Formula; Symmetry; Case; Method; Remark; Calculated band gap E_g [eV]; lab value
Cs3As2Cl9; R3m; -; DD-r2SCANH with spin-orbit coupling; -; 4.80; -
LaCd3P3; P63/mmc; start: r²SCAN; GW (G₀W₀@r2SCAN); -; 1.07; band gap 0.73 eV (hexagonal ScAl3C3-type, powder, diffuse reflectance)
rock-salt CaSe; Fm-3m; -; HSE06; -; 3.00; band gap 3.85 eV (NaCl structure, 2 K, indirect, X-Gamma)
chalcopyrite zinc germanium diarsenide; -; -; HSE06; -; 1.12; band gap 1.15 eV (chalcopyrite, at Γ)
CuHg2AlTe4; I-42m; -; HSE06; -; 0.98; -
Li-Pt-Bi compound Li2PtBi; F-43m; -; r2SCAN+rVV10; -; 0.00; -
Y-Au-Sn compound YAuSn; P6_3mc; -; r2SCAN+rVV10; -; 0.00; -
Ge2TeSeS2; C2; -; HSE06; -; 2.02; -
high-temperature monoclinic bismuth orthophosphate; -; -; HSE06; -; 5.29; optical gap 4.2 eV (from a Tauc plot for an indirect gap, at an unstated temperature, by diffuse reflectance, on a powder)
monoclinic Pb3(PO4)2; C2/c; -; r2SCAN; -; 4.08; -
Lu2CBr2; R-3m; -; HSE06; -; 1.60; -
LuSeI; Pmmn; -; vdW-DF3-opt2; -; 1.93; -
MgH2F4; R-3; -; r2SCAN+rVV10; -; 8.34; -
Na5IO6; C2/m; -; r2SCAN+rVV10; -; 2.82; -
tetragonal caesium perrhenate; I4_1/a; -; r2SCAN; -; 4.88; -
K2PbCl6; Fm-3m; -; HSE06; -; 2.22; -
potassium thallium uranium oxide (K2Tl10U3O15); C2/m; -; HSE06; -; 2.70; -
Heusler LuCu2In; Fm-3m; -; r2SCAN; -; 0.00; -
Rb3SbTe4; R3c; -; HSE06; -; 1.28; -
TlTmS2; R-3m; -; HSE06; 4f levels left out; 1.78; -
InAsO4; P2/c; -; HSE06; -; 3.18; -
Zn2TaN3; P-3m1; -; HSE06+D3; -; 0.72; Zn2TaN3 (alloy, P63mc): band gap 2.4 eV (film, UV-Vis absorption)
tetragonal Ruddlesden-Popper Sr3Hf2O7; I4/mmm; -; r2SCAN; -; 4.28; -
thorium indium germanide (Th2InGe2); P4/mbm; -; r2SCAN; -; 0.00; -